First-principles data

When Al15RhTi8O40 (Cm) is calculated with r²SCAN, the ΔHf is -3.2 eV per atom.

We ran r²SCAN+rVV10 on BiTa3O9 (P21/m) and found that its modulus of rigidity (G) is 85 GPa and its Young modulus is 211 GPa.

When CrVO4-type aluminum orthophosphate is calculated with r²SCAN+rVV10, the volume per atom is 10 Å³ per atom. In experiments on AlPO4 (P3221), the volume is 12.88 Å³/atom (298 K, diffraction).

When V3W4Mo4 (I4/mmm) is calculated with r²SCAN, the ΔHf is -0.1 eV per atom.

We ran r²SCAN+rVV10 on PtAu2 (P-3m1) and found that its ΔHf is 0.0 eV per atom.

We ran r²SCAN on CaCu5-type lanthanum pentanickel (No. 191) and found that its magnetic moment per atom is 0.3 Bohr magnetons per atom.

We ran r²SCAN on Ga2Si2O7 (No. 12) and found that its hole self-trapping energy is 1.28 eV, its position of the hole polaron level relative to the valence band edge is 3.16 eV and its O-site self-trapped hole (STH) level above the valence band edge is 3.16 eV.

We ran r²SCAN on the (310) surface plane of Ti4VN4 (No. 87) and found that its surface energy σ is 1.7 J/m2.

We ran r²SCAN on the (0001) surface plane of Mg7Ga (No. 187) (remark: on the Mg3Ga side of (0001), nearest to Ga and Mg) and found that its dissociative adsorption barrier of gas-phase H2 (r2SCAN) is 0.931 eV and its H2 dissociation TS energy (r2SCAN) is 0.93 eV.

When double perovskite Sr2CaTeO6 is calculated with r²SCAN+U, scaled to measurement, the Mn²⁺ emission energy (r2SCAN+U) is 2.27 eV.

We ran r²SCAN+rVV10 on Sc3TiO6 (No. 148) (remark: the magnetic order is undecided) and found that its magnetic moment per atom is 0.1 Bohr magnetons per atom.

When the point defect Ga_i in GaTi4N3 (No. 194) is calculated with r²SCAN, the binding energy of a single interstitial Ga atom is -1.94 eV, the effective volume of one added gallium atom is 11.8 Å3 and the M_tot(host cell + one Ga atom) − M_tot(host cell) is 0.00 Bohr magnetons.

When BiTiNbO6 (No. 1) is calculated with HSE06, the ΔHf is -2.5 eV per atom.

When PbBi2Nb2O9 (Cmc21) is calculated with HSE06 (on a learned potential's structures, which DFT didn't relax again where its forces were small, with any size correction from that potential's own relaxations, and in HSE06's lattice) (remark: here with no correction for the supercell's size), the HSE06 hybrid-functional diffusion barrier of oxygen vacancies along the easiest route is 0.57 eV.

When titanium mononitride (TiN) is calculated with r²SCAN, the modulus of rigidity (G) is 202 GPa and the Young modulus is 495 GPa. Experiment gives it a shear modulus of 210 GPa (polycrystal, 298 K) and a Young's modulus of 450 GPa (298 K).

When the (211) surface of Mn2CoB2 (P4/mbm) is calculated with r²SCAN, the surface energy σ is 2.8 J/m2.

We ran r²SCAN on Sc16PdCu32Ga15 (Im-3m) and found that its ΔHf is -0.4 eV per atom.

When Ni2Te4I (No. 166) is calculated with r²SCAN+rVV10, the ΔHf is -0.2 eV per atom.

When the point defect Vac_O^0 in nickel orthoarsenate (Ni3(AsO4)2) (No. 14) (O-rich limit) is calculated with r²SCAN+U, the formation energy is 2.7 eV.

When the (010) surface plane of BaCr2O4 (No. 11) is calculated with r²SCAN+rVV10, the surface energy σ is 1.1 J/m2.

We ran r²SCAN, from the Fermi surface on YSc3Ni4 (No. 11) and found that its mean free-carrier plasma frequency ωpl is 3.08 eV.

We ran r²SCAN+D4 on 1T-TiSeS (P3m1) and found that its ρ is 4.20 g/cm³, its E_compound − E_competing phases is -3 meV per atom and its total DOS at the Fermi energy is 0.10 per eV per atom.

When PbSc2S4 (No. 62) is calculated with r²SCAN+rVV10, the ρ is 4.71 g/cm³, the E_compound − E_competing phases is -14 meV per atom and the cohesion energy is 5.18 eV per atom. When PbSc2S4 (orthorhombic) is measured, the density is 4.711 g/cm³ (X-ray density).

We ran HSE06 on AgZn2GaS4 (No. 121) and found that its calculated bandgap energy is 2.6 eV.